DFT results

- Sn$_{2}$Pb$_{3}$GeTe$_{6}$ [P1]: DFT (PBEsol) volume 31.5 Å³/atom
- RbICl2 [R-3m]: r2SCAN meta-GGA volume 33.8 Å³/atom
- SrAu2SiSSe3 [P1]: OFR2 volume 25.3 Å³/atom
- Mg$_{2}$Hg$_{5}$S$_{7}$ [R3m]: HSE06 hybrid DFT volume 25.0 Å³/atom
- LaAgZnAl2 [Imm2]: r2SCAN meta-GGA volume 20.8 Å³/atom
- Pb$_{3}$SSe$_{2}$ [C2/c]: r2SCAN meta-GGA volume 28.5 Å³/atom
- Ba3B2Hf3O12 [P-62m]: DFT (PBEsol) volume 14.1 Å³/atom
- LuCo$_{3}$B$_{2}$ [P6/mmm]: revTPSS volume 10.0 Å³/atom [expt.: volume = 10.77 Å³/atom (diffraction)]
- CuIn [P63/mmc], -1.5% uniaxial strain along [1-100]: r2SCAN meta-GGA volume 18.5 Å³/atom
- SrMgSb [I4/mmm]: r2SCAN meta-GGA volume 29.7 Å³/atom
- Ni$_{6}$SiAs [P4/mmm]: HSE06 hybrid DFT volume 10.7 Å³/atom
- LiCaN [P4$_{2}$/mmc]: PBEsol+D3(BJ) volume 14.5 Å³/atom
- Pd2CuZn6 [P-62m]: r2SCAN+SOC volume 13.8 Å³/atom
- ZrAgGa [I4mm]: r2SCAN+D3(BJ)-ATM volume 17.9 Å³/atom
- Ag$_{2}$CuAl$_{4}$ [P4/mmm]: DFT (PBEsol) volume 16.1 Å³/atom
- Ba2TaSnO6 [P4/mmm], at 16 GPa: DFT (PBEsol) volume 12.9 Å³/atom
- KH2N [P21/m]: DFT (PBEsol) volume 12.8 Å³/atom [expt.: volume = 13.86 Å³/atom (diffraction)]
- ScRuRh$_{2}$B [P4/mmm]: MACE-MPA-0 (machine-learned potential) volume 13.9 Å³/atom
- rock-salt zirconium nitride: HSE06 hybrid DFT volume 11.9 Å³/atom [expt.: volume = 11.99 Å³/atom (diffraction)]
- Mg$_{3}$Zn$_{2}$O$_{5}$ [I4/mmm], at 12 GPa: r2SCAN meta-GGA volume 8.9 Å³/atom
- Mg$_{2}$ZnSi [Amm2]: r2SCAN-L volume 18.4 Å³/atom
- Sr$_{3}$ZnO$_{4}$ [Cmmm]: r2SCAN meta-GGA volume 15.6 Å³/atom
- La4Mg3Ga [R-3m], -1.5% uniaxial strain along [1-100]: HSEsol volume 28.9 Å³/atom
- AgBiOTe [Cmme], at 1.5 GPa: MACE-MPA-0 (machine-learned potential) volume 22.0 Å³/atom
- CsRbK2Se2 [P4mm]: DFT (PBEsol) volume 37.3 Å³/atom
- SiBr$_{4}$ (silicon tetrabromide) [I-42m], at 2 GPa: r2SCAN+rVV10 volume 28.4 Å³/atom [expt.: SiBr4 (P21/c) at ambient pressure: volume = 33.91 Å³/atom (147 K, diffraction)]
- Fr$_{3}$CsBr$_{4}$F$_{4}$ [Amm2]: r2SCAN meta-GGA volume 32.3 Å³/atom
- LaH$_{2}$Br [R-3m], at 6 GPa: rVV10 volume 16.8 Å³/atom
- HfPtPdCu [I-4m2], +1.6% biaxial strain parallel to (001): HSE06 hybrid DFT volume 15.6 Å³/atom
- ScIrGa$_{2}$ [Cmcm], at 6 GPa: DFT (PBEsol) volume 15.7 Å³/atom
- O8P2SrTi [#12]: HSE12s volume 12.9 Å³/atom [expt.: O8P2SrTi (C2/c): volume = 12.90 Å³/atom (293 K, diffraction)]
- BeZnPb$_{2}$P$_{2}$As$_{2}$ [P1]: r2SCAN meta-GGA volume 23.6 Å³/atom